Relaxed structures from a DFT study of Pb on Cu's site in Cu2O (Pn-3m)

They can include metastable forms and reference structures, such as a clean host or a free molecule. Learned potentials proposed many of the starting structures, and made any amorphous part.

A periodic cell (35 Cu, 18 O and 1 Pb atoms, charge -1, atomic moments summing to 1.5 μB), relaxed in r2SCAN:
54
Lattice="0 -4.2466 -8.4931 -8.4931 0 4.2466 -4.2466 8.4931 0" pbc="T T T"
O -3.167 1.065 -7.478
Cu -4.242 -2.16 -6.373
Cu -2.19 -0.023 -6.401
Cu -4.21 2.134 -6.387
Cu -6.344 4.237 -6.335
O -9.52 3.186 -5.378
O -1.242 -1.069 -5.252
O -5.231 -1.037 -5.335
O -5.275 3.163 -5.277
Cu -8.545 -0.002 -4.293
Cu -4.252 0.113 -4.299
Cu -10.587 2.1 -4.325
Cu -6.346 2.104 -4.255
Cu -8.473 4.194 -4.29
Cu -2.247 -2.205 -4.23
Cu -4.214 4.228 -4.234
Cu -6.183 -1.937 -4.074
O -7.412 1 -3.262
O -3.23 1.161 -3.199
O -7.495 5.208 -3.144
O -7.136 -2.824 -2.825
Cu -2.36 -0.156 -2.288
Cu -4.403 6.171 -2.294
Cu -8.448 2.047 -2.191
Cu -6.349 0.044 -2.114
Cu -4.286 2.156 -2.104
Cu -6.401 4.147 -2.123
Cu -8.511 6.348 -2.107
Cu -10.435 4.394 -1.96
Cu -8.446 -1.96 -1.931
O -5.698 7.056 -1.392
O -5.28 -1.011 -1.064
O -9.505 3.071 -1.117
O -5.328 3.166 -1.002
Cu -6.596 6.124 -0.139
Cu -8.597 -0.019 -0.017
Cu -4.281 0.029 0.041
Cu -10.609 2.113 -0.032
Cu -6.397 2.061 -0.012
Cu -2.134 2.116 0.034
Cu -8.499 4.079 0.037
Cu -4.21 4.207 0.001
Cu -10.566 6.421 0.004
Pb -4.251 8.476 -0.019
O -7.487 1.014 1.004
O -11.601 5.301 1.016
O -3.191 1.031 1.093
O -7.5 5.168 1.117
Cu -6.392 -0.031 2.066
Cu -8.545 2.064 2.097
Cu -6.364 4.182 2.129
Cu -10.596 4.257 2.121
Cu -8.487 6.333 2.108
O -9.587 3.162 3.163

A periodic cell (35 Cu, 18 O and 1 Pb atoms, charge -1, atomic moments summing to 1.5 μB), relaxed in r2SCAN:
54
Lattice="0 -4.2466 -8.4931 -8.4931 0 4.2466 -4.2466 8.4931 0" pbc="T T T"
O -3.145 1.188 -7.568
Cu -2.236 0.058 -6.46
Cu -4.19 -2.109 -6.386
Cu -4.166 2.191 -6.395
Cu -6.198 4.293 -6.268
O -5.272 -1.019 -5.405
O -9.399 3.272 -5.4
O -1.34 -1.006 -5.274
O -5.262 3.098 -5.206
Cu -10.509 2.206 -4.37
Cu -8.563 0.003 -4.343
Cu -4.281 0.09 -4.322
Cu -2.15 2.072 -4.28
Pb -8.301 -4.064 -4.154
Cu -2.261 -2.153 -4.183
Cu -6.359 2.045 -4.207
Cu -8.404 4.249 -4.235
Cu -4.217 4.243 -4.23
Cu -6.132 -1.861 -4.038
O -7.445 0.94 -3.232
O -3.25 1.102 -3.19
O -7.445 5.245 -3.052
O -6.96 -2.569 -2.594
Cu -4.366 6.305 -2.258
Cu -2.265 -0.102 -2.223
Cu -8.468 2.017 -2.181
Cu -6.311 0.073 -2.064
Cu -4.285 2.131 -2.093
Cu -6.37 4.169 -2.036
Cu -8.444 6.421 -2.04
Cu -8.53 -1.911 -1.947
Cu -10.409 4.446 -1.913
O -5.514 7.249 -1.22
O -9.544 3.043 -1.123
O -5.174 -0.901 -0.991
O -5.288 3.153 -0.963
Cu -6.503 6.217 -0.113
Cu -8.634 -0.015 -0.033
Cu -6.396 2.057 0.002
Cu -8.505 4.085 -0.025
Cu -4.183 4.267 -0.024
Cu -10.523 6.522 0.019
Cu -4.141 0.108 0.113
Cu -2.036 2.217 0.055
O -7.496 0.991 1.001
O -7.506 5.206 1.023
O -11.653 5.415 0.951
O -3.032 1.106 1.159
Cu -8.566 2.091 2.034
Cu -10.644 4.35 2.036
Cu -6.304 0.047 2.057
Cu -6.402 4.212 2.065
Cu -8.449 6.364 2.067
O -9.619 3.238 3.044

A periodic cell (35 Cu, 18 O and 1 Pb atoms, charge +1), relaxed in HSE06 with forces of up to 0.16 eV/Å left:
54
Lattice="0 -4.2466 -8.4931 -8.4931 0 4.2466 -4.2466 8.4931 0" pbc="T T T"
O -3.19 1.119 -7.492
Cu -4.19 -2.125 -6.393
Cu -2.178 0.045 -6.401
Cu -4.223 2.125 -6.365
Cu -6.339 4.254 -6.317
O -5.245 -1.031 -5.386
O -1.193 -1.025 -5.294
O -9.549 3.239 -5.309
O -5.242 3.207 -5.302
Cu -8.485 0.022 -4.25
Cu -4.253 0.08 -4.315
Cu -10.568 2.136 -4.271
Cu -6.327 2.15 -4.261
Pb -8.453 -4.228 -4.24
Cu -2.184 -2.149 -4.238
Cu -8.455 4.246 -4.241
Cu -4.167 4.242 -4.227
Cu -6.179 -1.939 -4.107
O -7.398 1.082 -3.229
O -3.245 1.136 -3.205
O -7.435 5.274 -3.139
O -7.137 -2.869 -2.874
Cu -2.291 -0.113 -2.274
Cu -4.348 6.21 -2.271
Cu -4.24 -2.106 -2.099
Cu -6.351 0.059 -2.116
Cu -8.449 2.097 -2.14
Cu -4.28 2.149 -2.098
Cu -6.369 4.201 -2.099
Cu -8.389 -1.934 -1.951
Cu -10.426 4.389 -1.944
O -5.562 7.175 -1.324
O -5.284 -0.993 -1.052
O -9.49 3.109 -1.038
O -5.327 3.161 -1.001
Cu -6.53 6.223 -0.115
Cu -8.572 0.005 -0.008
Cu -4.236 0.032 0.029
Cu -10.615 2.123 0.002
Cu -6.398 2.091 0.03
Cu -2.119 2.135 0.023
Cu -4.232 4.24 -0.009
Cu -10.552 6.416 0.019
Cu -8.477 4.167 0.064
O -7.474 1.02 1.067
O -3.125 1.039 1.081
O -11.563 5.289 1.057
O -7.485 5.286 1.126
Cu -6.351 0.002 2.082
Cu -8.493 2.126 2.107
Cu -10.558 4.219 2.143
Cu -6.366 4.25 2.116
Cu -8.509 6.389 2.152
O -9.521 3.153 3.218

A periodic cell (35 Cu, 18 O and 1 Pb atoms, net moment 1 μB), relaxed in HSE06:
54
Lattice="0 -4.2466 -8.4931 -8.4931 0 4.2466 -4.2466 8.4931 0" pbc="T T T"
O -3.152 1.073 -7.42
Cu -4.17 -2.139 -6.401
Cu -6.354 0.002 -6.36
Cu -2.14 -0.011 -6.365
Cu -4.218 2.173 -6.363
Cu -6.325 4.227 -6.305
O -5.214 -1.032 -5.397
O -1.159 -1.083 -5.265
O -9.629 3.232 -5.334
O -5.275 3.192 -5.222
Cu -8.513 -0.005 -4.265
Cu -4.235 0.073 -4.31
Cu -10.618 2.133 -4.257
Cu -8.525 4.222 -4.265
Cu -2.195 -2.194 -4.24
Cu -6.175 -1.954 -4.155
Cu -6.361 2.129 -4.217
Cu -4.167 4.26 -4.226
O -7.439 1.043 -3.223
O -3.234 1.151 -3.216
O -7.473 5.225 -3.17
O -7.099 -2.858 -2.885
Cu -2.299 -0.107 -2.288
Cu -4.351 6.225 -2.287
Cu -4.236 -2.122 -2.127
Cu -6.341 0.053 -2.135
Cu -8.463 2.088 -2.137
Cu -4.254 2.176 -2.11
Cu -6.379 4.199 -2.114
Cu -8.379 -1.974 -1.966
Cu -10.429 4.366 -1.969
O -5.65 7.095 -1.381
O -5.249 -0.978 -1.085
O -9.476 3.125 -1.037
O -5.282 3.214 -1.021
Cu -6.553 6.201 -0.088
Cu -8.552 0 -0.02
Cu -4.202 0.028 0.012
Pb -0.002 -0.003 -0.006
Cu -10.601 2.137 -0.003
Cu -6.358 2.128 -0.027
Cu -2.11 2.119 0.01
Cu -4.21 4.26 0.025
Cu -10.526 6.446 -0.01
Cu -8.479 4.191 0.071
O -7.448 1.069 0.977
O -11.559 5.341 1.021
O -3.102 1.018 1.083
O -7.496 5.282 1.169
Cu -6.402 0.027 2.057
Cu -8.508 2.083 2.121
Cu -10.58 4.267 2.122
Cu -8.55 6.39 2.162
O -9.571 3.182 3.181

A periodic cell (35 Cu, 18 O and 1 Pb atoms, charge -1, net moment 2 μB), relaxed in HSE06 with forces of up to 0.13 eV/Å left:
54
Lattice="0 -4.2466 -8.4931 -8.4931 0 4.2466 -4.2466 8.4931 0" pbc="T T T"
O -3.107 1.004 -7.226
Cu -4.296 -2.088 -6.299
Cu -6.352 0.023 -6.322
Cu -4.259 2.132 -6.305
Cu -6.44 4.259 -6.34
Cu -2.075 -0.086 -6.189
O -9.646 3.056 -5.385
O -5.396 3.17 -5.271
O -5.324 -1.019 -5.234
O -1.041 -1.151 -5.121
Cu -8.633 4.11 -4.322
Cu -2.2 -2.243 -4.179
Cu -8.505 -0.017 -4.18
Cu -4.304 0.086 -4.182
Cu -10.684 2.061 -4.206
Cu -6.425 2.114 -4.192
Cu -2.145 2.146 -4.175
Cu -4.29 4.213 -4.244
Cu -6.328 -2.073 -4.126
O -7.629 5.16 -3.259
O -7.436 1.021 -3.12
O -3.289 1.193 -3.118
O -7.311 -3.109 -3.007
Cu -2.34 -0.165 -2.332
Cu -6.464 4.224 -2.172
Cu -6.351 0.001 -2.053
Cu -8.489 2.077 -2.064
Cu -8.579 6.297 -2.15
Cu -8.424 -2.12 -1.958
Cu -4.305 2.261 -2.048
Cu -10.543 4.253 -2.008
Cu -3.88 6.396 -1.942
O -5.794 6.762 -1.864
O -5.264 -1.058 -1.028
O -9.518 3.13 -0.983
O -5.309 3.371 -1.008
Cu -6.532 6.174 -0.299
Pb -4.53 8.321 -0.135
Cu -4.254 0.033 0.034
Cu -6.339 2.236 -0.002
Cu -2.162 2.159 0.05
Cu -10.56 6.333 -0.001
Cu -8.46 -0.002 0.082
Cu -8.463 4.221 0.06
Cu -4.2 4.329 0.105
O -7.387 1.155 1.029
O -11.615 5.217 0.99
O -3.26 1.12 1.115
O -7.379 5.309 1.083
Cu -6.454 -0.032 2.112
Cu -10.585 4.224 2.119
Cu -8.488 6.329 2.103
Cu -8.496 2.103 2.183
O -9.562 3.204 3.236

A periodic cell (35 Cu, 18 O and 1 Pb atoms, charge +1), relaxed in DD-RSH-CAM:
54
Lattice="0 -4.2466 -8.4931 -8.4931 0 4.2466 -4.2466 8.4931 0" pbc="T T T"
O -3.188 1.115 -7.481
Cu -4.195 -2.12 -6.392
Cu -6.362 0.004 -6.373
Cu -2.165 0.045 -6.391
Cu -4.225 2.13 -6.374
Cu -6.337 4.251 -6.336
O -5.244 -1.027 -5.377
O -1.172 -1.02 -5.283
O -9.557 3.225 -5.313
O -5.253 3.202 -5.316
Cu -4.246 0.072 -4.304
Cu -10.581 2.136 -4.269
Cu -6.333 2.145 -4.264
Pb -8.456 -4.232 -4.242
Cu -2.183 -2.142 -4.242
Cu -8.472 0.009 -4.245
Cu -8.479 4.245 -4.24
Cu -4.173 4.24 -4.245
Cu -6.189 -1.949 -4.121
O -7.396 1.079 -3.219
O -3.242 1.138 -3.206
O -7.442 5.275 -3.155
O -7.137 -2.876 -2.876
Cu -2.288 -0.098 -2.266
Cu -4.341 6.217 -2.271
Cu -4.238 -2.109 -2.103
Cu -6.34 0.06 -2.111
Cu -8.448 2.096 -2.133
Cu -4.278 2.155 -2.104
Cu -6.382 4.2 -2.107
Cu -8.392 -1.942 -1.954
Cu -10.432 4.37 -1.956
O -5.568 7.171 -1.329
O -5.278 -0.998 -1.048
O -9.489 3.111 -1.034
O -5.326 3.17 -1.012
Cu -6.525 6.224 -0.106
Cu -8.561 0.013 0.011
Cu -4.221 0.029 0.022
Cu -10.612 2.125 0.004
Cu -6.388 2.099 0.031
Cu -2.112 2.132 0.023
Cu -4.245 4.251 -0.005
Cu -10.55 6.412 0.021
Cu -8.48 4.18 0.057
O -11.575 5.286 1.047
O -7.464 1.037 1.082
O -3.126 1.047 1.08
O -7.48 5.279 1.124
Cu -6.357 0.007 2.098
Cu -8.492 2.126 2.124
Cu -10.566 4.222 2.139
Cu -8.507 6.382 2.15
O -9.526 3.157 3.217

A periodic cell (35 Cu, 18 O and 1 Pb atoms, net moment 1 μB), relaxed in DD-RSH-CAM:
54
Lattice="0 -4.2466 -8.4931 -8.4931 0 4.2466 -4.2466 8.4931 0" pbc="T T T"
O -3.16 1.085 -7.42
Cu -4.196 -2.124 -6.396
Cu -6.353 0.001 -6.366
Cu -2.141 0.001 -6.364
Cu -4.223 2.184 -6.382
Cu -6.33 4.231 -6.318
O -5.222 -1.021 -5.377
O -1.156 -1.066 -5.264
O -9.621 3.215 -5.34
O -5.272 3.173 -5.234
Cu -8.514 -0.008 -4.251
Cu -4.226 0.084 -4.31
Cu -10.622 2.132 -4.26
Cu -8.526 4.218 -4.273
Cu -2.19 -2.188 -4.245
Cu -6.36 2.13 -4.216
Cu -4.175 4.25 -4.234
Cu -6.182 -1.96 -4.146
O -7.433 1.044 -3.216
O -3.228 1.154 -3.208
O -7.478 5.23 -3.187
O -7.104 -2.855 -2.866
Cu -2.295 -0.109 -2.283
Cu -4.332 6.221 -2.284
Cu -6.339 0.047 -2.124
Cu -8.464 2.089 -2.141
Cu -4.249 2.175 -2.106
Cu -6.383 4.209 -2.131
Cu -8.482 6.368 -2.129
Cu -8.394 -1.974 -1.965
Cu -10.429 4.361 -1.972
O -5.646 7.081 -1.397
O -5.243 -0.988 -1.077
O -9.475 3.123 -1.039
O -5.282 3.224 -1.038
Cu -6.55 6.205 -0.09
Cu -8.546 0.012 -0.014
Cu -4.224 0.039 0.022
Cu -10.597 2.127 -0.01
Cu -6.349 2.141 -0.03
Cu -2.082 2.094 0.021
Cu -4.215 4.268 0.018
Cu -10.535 6.446 -0.003
Pb -4.245 8.486 -0.01
Cu -8.467 4.177 0.065
O -7.439 1.088 0.978
O -11.559 5.321 1.022
O -3.128 1.046 1.082
O -7.496 5.277 1.161
Cu -6.431 0.021 2.084
Cu -8.489 2.091 2.123
Cu -10.581 4.255 2.137
Cu -8.541 6.384 2.152
O -9.56 3.157 3.189

A periodic cell (35 Cu, 18 O and 1 Pb atoms, charge -1, net moment 2 μB), relaxed in DD-RSH-CAM with forces of up to 0.14 eV/Å left:
54
Lattice="0 -4.2466 -8.4931 -8.4931 0 4.2466 -4.2466 8.4931 0" pbc="T T T"
O -3.134 1.013 -7.264
Cu -6.417 4.255 -6.356
Cu -4.288 -2.095 -6.299
Cu -6.357 0.011 -6.319
Cu -4.277 2.132 -6.328
Cu -2.097 -0.053 -6.203
O -9.642 3.061 -5.367
O -5.404 3.158 -5.278
O -5.309 -1.018 -5.239
O -1.065 -1.117 -5.134
Cu -8.62 4.117 -4.309
Cu -4.284 4.201 -4.265
Cu -8.509 -0.024 -4.183
Cu -4.297 0.101 -4.199
Cu -10.695 2.078 -4.209
Cu -6.424 2.098 -4.197
Cu -2.144 2.151 -4.195
Cu -2.175 -2.222 -4.143
Cu -6.314 -2.057 -4.118
O -7.616 5.165 -3.25
O -7.439 1.016 -3.122
O -3.28 1.197 -3.133
O -7.301 -3.068 -2.979
Cu -2.347 -0.156 -2.319
Cu -6.449 4.243 -2.158
Cu -6.349 -0.006 -2.062
Cu -8.489 2.074 -2.071
Cu -4.306 2.248 -2.059
Cu -8.567 6.306 -2.145
Cu -10.537 4.267 -2.006
Cu -3.885 6.391 -1.967
Cu -8.439 -2.095 -1.948
O -5.807 6.776 -1.831
O -5.264 -1.051 -1.026
O -9.512 3.132 -0.997
O -5.325 3.33 -1.009
Cu -6.539 6.179 -0.269
Pb -4.493 8.33 -0.125
Cu -4.261 0.032 0.048
Cu -2.141 2.124 0.04
Cu -6.352 2.22 0.02
Cu -10.559 6.322 -0.02
Cu -8.479 0.004 0.091
Cu -8.462 4.201 0.07
Cu -4.221 4.304 0.091
O -11.61 5.2 0.966
O -7.391 1.137 1.058
O -3.247 1.114 1.119
O -7.394 5.295 1.096
Cu -6.444 -0.032 2.133
Cu -10.588 4.203 2.095
Cu -8.495 6.324 2.114
Cu -8.49 2.11 2.189
O -9.567 3.196 3.228

A periodic cell (36 Cu and 18 O atoms), relaxed in HSE06:
54
Lattice="0 -4.2466 -8.4931 -8.4931 0 4.2466 -4.2466 8.4931 0" pbc="T T T"
O -3.162 1.055 -7.381
Cu -4.259 -2.11 -6.368
Cu -4.25 2.121 -6.351
Cu -6.393 4.25 -6.384
Cu -2.101 -0.015 -6.332
O -9.605 3.149 -5.361
O -5.321 -1.056 -5.301
O -1.048 -1.089 -5.278
O -5.339 3.185 -5.322
Cu -2.147 -2.152 -4.253
Cu -6.387 2.119 -4.252
Cu -8.549 4.212 -4.294
Cu -4.265 4.243 -4.263
Cu -6.385 -2.126 -4.25
Cu -8.492 -0.001 -4.243
Cu -4.256 0.002 -4.235
Cu -10.626 2.101 -4.248
Cu -2.132 2.132 -4.242
O -7.447 -3.193 -3.195
O -7.435 1.061 -3.174
O -3.198 1.077 -3.176
O -7.488 5.275 -3.228
Cu -4.242 6.37 -2.156
Cu -8.492 -2.143 -2.112
Cu -4.264 -2.137 -2.149
Cu -6.362 0.001 -2.125
Cu -2.128 0.009 -2.132
Cu -8.503 2.124 -2.121
Cu -4.246 2.157 -2.124
Cu -10.63 4.241 -2.136
Cu -6.393 4.266 -2.15
O -5.298 -1.063 -1.07
O -9.565 3.191 -1.065
O -5.295 3.246 -1.08
O -5.3 7.434 -1.101
Cu -8.481 0.009 0
Cu -4.244 0.011 -0.012
Cu -2.126 2.139 -0.005
Cu -6.354 2.179 -0.024
Cu -8.486 4.256 -0.016
Cu -4.231 4.275 0.017
Cu -10.612 6.367 -0.014
Cu -6.354 6.377 -0.028
O -7.416 1.109 1.025
O -11.678 5.298 1.039
O -7.41 5.317 1.039
O -3.197 1.087 1.054
Cu -6.388 0.004 2.081
Cu -8.487 2.147 2.103
Cu -10.618 4.248 2.113
Cu -6.364 4.257 2.117
Cu -8.508 6.355 2.087
O -9.552 3.191 3.176
Cu -8.497 -0.002 4.222
